LDA run on SnNiCoSi (space group P4mm), under biaxial strain of -1.5% in the (001) plane finished: a = 3.158 angstrom, lattice parameter c = 5.269 angstrom, mass density = 8.357 g/cm3, mean nearest-neighbour (NN) spacing = 2.322 angstrom, shortest Sn–X distance (X in the first shell) = 2.510 angstrom, longest Sn–X distance (X = first-shell neighbor) = 3.158 angstrom
PBE run on ZrHf4C2N3 (space group Imm2), under biaxial strain of -0.5% in the (001) plane finished: a = 3.248 angstrom, lattice parameter b = 4.566 angstrom, lattice parameter c = 16.34 angstrom, mass density = 11.94 g/cm3, mean nearest-neighbour (NN) spacing = 2.266 angstrom, shortest Zr–X distance (X in the first shell) = 2.283 angstrom
PBEsol run on Sn2ZnMgO6 (space group R3), pressure: 2 GPa finished: a = 5.276 angstrom, lattice parameter c = 14.01 angstrom, mass density = 6.239 g/cm3, mean nearest-neighbour (NN) spacing = 2.031 angstrom, shortest Mg–X distance (X in the first shell) = 2.044 angstrom, longest Mg–X distance (X = first-shell neighbor) = 2.169 angstrom
PBEsol run on AlNiRu2 (space group Fm-3m) finished: a = 5.862 angstrom, mass density = 9.492 g/cm3, mean nearest-neighbour (NN) spacing = 2.538 angstrom, shortest Ni–X distance (X in the first shell) = 2.538 angstrom, longest Ni–X distance (X = first-shell neighbor) = 2.538 angstrom
PBEsol run on Ag2Na (space group Fd-3m) finished: a = 7.848 angstrom, mass density = 6.561 g/cm3, mean nearest-neighbour (NN) spacing = 2.934 angstrom [experiment: a = 7.923 Å (diffraction)]
PBE run on GeRuSe4 (space group Cmmm) finished: a = 8.289 angstrom, lattice parameter b = 8.304 angstrom, lattice parameter c = 3.940 angstrom, mass density = 5.995 g/cm3, mean nearest-neighbour (NN) spacing = 2.504 angstrom, shortest Ru–X distance (X in the first shell) = 2.483 angstrom
PBEsol run on AlScSnO4 (space group R3m), pressure: 4 GPa finished: a = 3.179 angstrom, lattice parameter c = 28.57 angstrom, mass density = 5.073 g/cm3, mean nearest-neighbour (NN) spacing = 1.980 angstrom, average distance from the Sn site to its 4 nearest neighbors = 2.280 angstrom
PBE+D3(BJ) run on pyrite iridium ditelluride finished: a = 6.466 angstrom, mass density = 10.99 g/cm3, mean nearest-neighbour (NN) spacing = 2.666 angstrom, shortest Ir nearest-neighbor distance = 2.666 angstrom [experiment: a = 6.432 Å (powder); IrTe2 (P-3m1): density = 10.3 g/cm³ (X-ray density)]
PBE run on CoCrO4 (space group Cmcm), +1.6% biaxial strain in the (010) plane finished: a = 5.652 angstrom, lattice parameter b = 8.197 angstrom, lattice parameter c = 6.238 angstrom, mass density = 4.020 g/cm3, mean nearest-neighbour (NN) spacing = 1.720 angstrom, shortest Cr–X distance (X in the first shell) = 1.639 angstrom [experiment: CoCrO4 (Cmcm): a = 5.524, b = 8.308, c = 6.234 Å (diffraction, on the paper's own axes); unstrained CoCrO4 (phase not stated): density = 4 g/cm³ (298 K)]
r2SCAN run on Nb2HfN3 (space group P4/mmm) finished: a = 3.139 angstrom, lattice parameter c = 13.40 angstrom, mass density = 10.22 g/cm3, mean nearest-neighbour (NN) spacing = 2.197 angstrom
PBE run on PdCo (space group P3m1), non-spin-polarized finished: a = 2.660 angstrom, lattice parameter c = 17.02 angstrom, mass density = 10.53 g/cm3, mean nearest-neighbour (NN) spacing = 2.537 angstrom
PBE+D3(BJ) run on Mo2SSe2Te (space group P3m1), -2.25% uniaxial strain along [0001] finished: a = 3.298 angstrom, lattice parameter c = 12.51 angstrom, mass density = 7.179 g/cm3, mean nearest-neighbour (NN) spacing = 2.518 angstrom, shortest S–X distance (X in the first shell) = 2.424 angstrom, longest S–X distance (X = first-shell neighbor) = 2.424 angstrom
PBE run on GaInSTe (space group Pm), under biaxial strain of +0.8% in the (001) plane finished: a = 6.159 angstrom, lattice parameter b = 4.126 angstrom, lattice parameter c = 9.863 angstrom, mass density = 4.562 g/cm3, mean nearest-neighbour (NN) spacing = 2.554 angstrom, shortest Ga–X distance (X in the first shell) = 2.387 angstrom
PBE run on MgBaC2O6 (space group R-3m), initialized in the R-3m phase finished: a = 5.079 angstrom, lattice parameter c = 16.87 angstrom, mass density = 3.723 g/cm3, mean nearest-neighbour (NN) spacing = 1.542 angstrom, shortest Mg nearest-neighbor distance = 2.078 angstrom [experiment: a = 5.022, c = 16.752 Å (X-ray diffraction); MgBaC2O6 (norsethite, R32): density = 3.838 g/cm³ (298 K, X-ray)]
PBEsol run on RuOS (space group Pmn21), under biaxial strain of +0.8% in the (001) plane finished: a = 3.345 angstrom, lattice parameter b = 5.235 angstrom, lattice parameter c = 4.125 angstrom, mass density = 6.855 g/cm3, mean nearest-neighbour (NN) spacing = 1.877 angstrom, shortest Ru–X distance (X in the first shell) = 2.161 angstrom
rev-vdW-DF2 run on GeBi3SbTe7 (space group P3m1), under biaxial strain of -1.5% in the (0001) plane finished: a = 4.302 angstrom, lattice parameter c = 24.25 angstrom, mass density = 7.324 g/cm3, mean nearest-neighbour (NN) spacing = 3.054 angstrom, shortest Ge–X distance (X in the first shell) = 2.992 angstrom, longest Ge–X distance (X = first-shell neighbor) = 3.000 angstrom
PBEsol run on Fe2P-type barium chloride, uniaxial strain ε = -1.5% along [11-20] finished: a = 7.985 angstrom, lattice parameter c = 4.603 angstrom, mass density = 4.125 g/cm3, mean nearest-neighbour (NN) spacing = 3.094 angstrom, shortest Ba–X distance (X in the first shell) = 2.996 angstrom, longest Ba–X distance (X = first-shell neighbor) = 3.344 angstrom [experiment: unstrained BaCl2 (Pnma): density = 3.9 g/cm³ (given as relative density); unstrained BaCl2 (hexagonal, P-62m): a = 8.113, c = 4.675 Å]
LDA run on L10 iron platinum, under biaxial strain of -1% in the (001) plane finished: a = 2.633 angstrom, lattice parameter c = 3.728 angstrom, mass density = 16.12 g/cm3, mean nearest-neighbour (NN) spacing = 2.633 angstrom, shortest Fe–X distance (X in the first shell) = 2.633 angstrom, longest Fe–X distance (X = first-shell neighbor) = 2.635 angstrom [experiment: unstrained FePt (tetragonal, P4/mmm): a = 2.72, c = 3.72 Å (primitive tetragonal cell, X-ray powder diffraction); unstrained FePt (tetraferroplatinum, tetragonal, P4/mmm): density = 15.16 g/cm³]
PBE run on mu-phase Fe6Ta7, (0001)-layered antiferromagnetic order finished: a = 4.935 angstrom, lattice parameter c = 27.17 angstrom, mass density = 13.93 g/cm3, mean nearest-neighbour (NN) spacing = 2.579 angstrom
PBE run on InB2N3 (space group Cm) finished: a = 4.808 angstrom, lattice parameter b = 8.255 angstrom, lattice parameter c = 3.577 angstrom, mass density = 4.470 g/cm3, mean nearest-neighbour (NN) spacing = 1.570 angstrom, lattice angle β of the conventional cell = 110.9 °
rev-vdW-DF2 run on PbGe2SnTe5 (space group P3m1), ordering with P3m1 symmetry, 20% of pairs unlike finished: a = 4.274 angstrom, lattice parameter c = 17.21 angstrom, mass density = 6.764 g/cm3, mean nearest-neighbour (NN) spacing = 2.969 angstrom
PBE+U run on Mn5Ba2Ge3O18 (space group P-6) finished: a = 6.893 angstrom, lattice parameter c = 10.18 angstrom
rev-vdW-DF2 run on GeBiSb3Te7 (space group P3m1), under biaxial strain of -1.2% in the (0001) plane finished: a = 4.274 angstrom, lattice parameter c = 24.06 angstrom, mass density = 6.718 g/cm3, mean nearest-neighbour (NN) spacing = 3.031 angstrom, shortest Sb–X distance (X in the first shell) = 3.014 angstrom, longest Sb–X distance (X = first-shell neighbor) = 3.187 angstrom
r2SCAN run on gallium antimonide (space group I-4m2), pressure: 1.5 GPa finished: a = 5.427 angstrom, lattice parameter c = 3.106 angstrom, mass density = 6.954 g/cm3, mean nearest-neighbour (NN) spacing = 2.822 angstrom, shortest Ga–X distance (X in the first shell) = 2.822 angstrom, longest Ga–X distance (X = first-shell neighbor) = 3.106 angstrom [experiment: GaSb (F-43m) at ambient pressure: density = 5.6 g/cm³ (solid at its melting point)]
LDA run on Ti2SeS (space group Pmm2) finished: a = 3.245 angstrom, lattice parameter b = 3.272 angstrom, lattice parameter c = 5.680 angstrom, mass density = 5.693 g/cm3, mean nearest-neighbour (NN) spacing = 2.465 angstrom, shortest S–X distance (X in the first shell) = 2.437 angstrom
PBE run on MgZn3O4 (space group R3m) finished: a = 3.272 angstrom, lattice parameter c = 31.95 angstrom, mass density = 4.785 g/cm3, mean nearest-neighbour (NN) spacing = 1.998 angstrom, shortest Mg–X distance (X in the first shell) = 1.986 angstrom, longest Mg–X distance (X = first-shell neighbor) = 1.992 angstrom
PBE run on ZrWS2 (space group Pmm2) finished: a = 3.300 angstrom, lattice parameter b = 3.381 angstrom, lattice parameter c = 5.749 angstrom, mass density = 8.782 g/cm3, mean nearest-neighbour (NN) spacing = 2.533 angstrom
r2SCAN run on TaNbC2 (space group P4/mmm), at 2.5 GPa finished: a = 3.156 angstrom, lattice parameter c = 4.463 angstrom, mass density = 11.13 g/cm3, mean nearest-neighbour (NN) spacing = 2.231 angstrom, shortest C–X distance (X in the first shell) = 2.231 angstrom, longest C–X distance (X = first-shell neighbor) = 2.232 angstrom
PBEsol run on Li2IrO3 (space group C2/m), +1% uniaxial strain along [001] finished: a = 9.848 angstrom, lattice parameter b = 5.968 angstrom, lattice parameter c = 5.307 angstrom, mass density = 5.498 g/cm3, mean nearest-neighbour (NN) spacing = 1.874 angstrom, shortest O–X distance (X in the first shell) = 1.790 angstrom
PBEsol run on FeKCl3 (space group Pnma), under biaxial strain of +0.75% in the (010) plane finished: a = 8.648 angstrom, lattice parameter b = 3.644 angstrom, lattice parameter c = 14.29 angstrom, mass density = 2.968 g/cm3, mean nearest-neighbour (NN) spacing = 2.555 angstrom, shortest K–X distance (X in the first shell) = 3.132 angstrom [experiment: FeKCl3 (Pnma): a = 8.715, b = 3.845, c = 14.15 Å (diffraction, on the paper's own axes)]
PBEsol run on rutile-type nickel fluoride, under biaxial strain of -2.4% in the (001) plane finished: a = 4.526 angstrom, lattice parameter c = 3.113 angstrom, mass density = 5.036 g/cm3, mean nearest-neighbour (NN) spacing = 1.949 angstrom, shortest Ni–X distance (X in the first shell) = 1.949 angstrom, longest Ni–X distance (X = first-shell neighbor) = 1.997 angstrom [experiment: unstrained NiF2 (P42/mnm): density = 4.72 g/cm³ (pycnometry in benzene); unstrained NiF2 (tetragonal, P42/mnm): a = 4.651, c = 3.084 Å]
PBE run on CrDy2BC (space group Pnma) finished: a = 6.421 angstrom, lattice parameter b = 5.132 angstrom, lattice parameter c = 10.24 angstrom